Calculated properties

Formula & Symmetry & Case & Theory & Remark & Result & experimental value \\
\hline
MgI2 & Cmce & - & r2SCAN+rVV10 & - & crystal density 4.41 g/cm^3; cohesive energy (E_coh) 2.79 eV/atom & MgI2 (P-3m1): cohesive energy 180 kcal/mol; MgI2 (hexagonal, P-3m1): density 4.43 g/cm³ \\
glaserite-type Mo2NaK3O8 & P-3m1 & - & r²SCAN & - & magnetization M 0.00 μ_B/atom & - \\
SnIrZrLi & F-43m & temperature: 300, doping: 20 & scattering in proportion to the density of states in r2SCAN with spin-orbit coupling & - & n-type Seebeck coefficient S (n = 10²⁰ cm⁻³, T = 300 K, scattering rate ∝ DOS) -232 uV/K; thermopower at p = 10²⁰ cm⁻³ and T = 300 K with a scattering rate proportional to the density of states 169 uV/K & - \\
Sb2O3 & Imm2 & - & PBE & - & calculated minimum direct band gap 3.50 eV & Sb2O3 (orthorhombic, Pccn): optical gap 3.3 eV \\
MoFeF6 & R-3 & - & r²SCAN & - & maximum local magnetic moment 3.87 μ_B; magnetization 0.22 T & - \\
InNiCl3 & Pnma & - & r2SCAN+U+rVV10 & - & maximum local magnetic moment 1.67 μ_B; magnetization 0.00 T; FM stabilisation energy against the most favourable competing order -1 meV per magnetic atom & - \\
Li3La3SnSi2 & P-62m & - & r²SCAN & - & crystal density 4.58 g/cm^3; energy relative to the most stable decomposition products -10 meV atom⁻¹; cohesive energy (E_coh) 3.92 eV/atom; DOS(E_F) 0.10 per eV per atom & - \\
LiAlSeBr2 & C2221 & - & G0W0 with the Bethe-Salpeter equation (from r2SCAN) & - & calculated optical gap E_opt from G_0W_0 plus the Bethe-Salpeter equation 5.32 eV; lowest G₀W₀-BSE excitation energy at Q = 0 5.37 eV; calculated exciton binding energy E_b accounted for in the optical band gap 0.76 eV & - \\
Co2H & Pnnm & - & r²SCAN & - & maximum local magnetic moment 1.70 μ_B; magnetization 1.66 T; modulus of the electron spin polarization P(E_F) 64 %; FM stabilisation energy against the most favourable competing order 207 meV per magnetic atom & - \\
LiRh2O4 & Fd-3m & - & r²SCAN & - & formation energy per atom -1.23 eV/atom & - \\
LiMnScF7 & Cc & - & r2SCAN+U & the magnetic order is undecided & maximum local magnetic moment 3.29 μ_B; magnetization 0.39 T; FM stabilisation energy against the most favourable competing order 0.0 meV per magnetic atom & - \\
MnLi4OCl4 & P3m1 & - & r²SCAN & - & V/N 15.9 Å^3/atom & - \\
Mg5BaSb4 & I-4m2 & - & r2SCAN+rVV10 & - & formation energy per atom -0.69 eV/atom & - \\
CrLi4N3 & C2/m & - & r²SCAN & - & calculated energy gap 0.98 eV & - \\
Ir3Lu & Pm-3m & - & r²SCAN & - & magnetization M 0.00 μ_B/atom & - \\
BaS·2H2O & P4mm & - & HSE06 & - & calculated minimum direct band gap 4.78 eV & - \\
Be4CoSi & F-43m & - & PBEsol & - & Allen–Dynes logarithmic average frequency 32.0 meV; defect-free London length λ_L 51 nm; superconducting coherence length in the clean limit 703 nm; λ × mean-squared phonon energy 772 meV² & - \\
CrNa2O3 & Fddd & - & r2SCAN+U & - & V/N 10.3 Å^3/atom & - \\
Be2Gd2O5 & C2/c & - & PBE & - & V/N 10.8 Å^3/atom & - \\
CuFe(CN)2 & R3m & - & r²SCAN & - & crystal density 3.60 g/cm^3; energy relative to the most stable decomposition products 513 meV atom⁻¹; cohesive energy (E_coh) 5.10 eV/atom; DOS(E_F) 0.23 per eV per atom & - \\
CoRuF8 & C2/m & - & r²SCAN & - & formation energy per atom -1.92 eV/atom & - \\
ZrGeSi & Cmcm & - & PBEsol & - & crystal density 6.22 g/cm^3; DOS(E_F) 0.22 per eV per atom & - \\
FeI3 & C2/m & - & r2SCAN+U+rVV10 & - & crystal density 4.54 g/cm^3; energy relative to the most stable decomposition products 113 meV atom⁻¹ & - \\
MoScO3 & R3c & - & r2SCAN+U & - & energy relative to the most stable decomposition products 28 meV atom⁻¹ & - \\
HfBaF6 & Fm-3m & - & r²SCAN & - & crystal density 3.66 g/cm^3; energy relative to the most stable decomposition products 65 meV atom⁻¹; cohesive energy (E_coh) 5.83 eV/atom & - \\
InBiTl2O4 & C2/c & - & r2SCAN+rVV10 & - & formation energy per atom -1.25 eV/atom & - \\
BiTeF & P3m1 & - & r2SCAN+D4 & - & crystal density 7.83 g/cm^3; energy relative to the most stable decomposition products 92 meV atom⁻¹ & - \\
TaUBiO6 & P-1 & - & PBEsol & - & magnetization M 0.22 μ_B/atom & - \\
V2RaH6 & Fd-3m & - & r²SCAN & - & maximum local magnetic moment 1.64 μ_B; magnetization 0.00 T; FM stabilisation energy against the most favourable competing order -278 meV per magnetic atom & - \\
GaCoMn2 & Imm2 & - & r²SCAN & - & maximum local magnetic moment 3.53 μ_B; magnetization 0.00 T; modulus of the electron spin polarization P(E_F) 0.0 %; FM stabilisation energy against the most favourable competing order -98 meV per magnetic atom & GaCoMn2 (F-43m): saturation moment per atom 0.495 μB (polycrystal, 5 K, SQUID) \\
cubic SnCa2 & - & - & r2SCAN with spin-orbit coupling & - & r2SCAN spin splitting at the valence band maximum 0.000 meV; α_R (VBM, r2SCAN) 0.00 eV Å; r2SCAN spin splitting at the conduction band minimum 0.000 meV; Rashba parameter at the conduction band minimum (r2SCAN) 0.00 eV Å; valley splitting energy at the top of the valence band with the r2SCAN meta-GGA 0.000 meV & - \\
K2Mn3Cd5P6 & R3m & - & r2SCAN+rVV10 & the magnetic order is undecided & magnetization M 0.31 μ_B/atom & - \\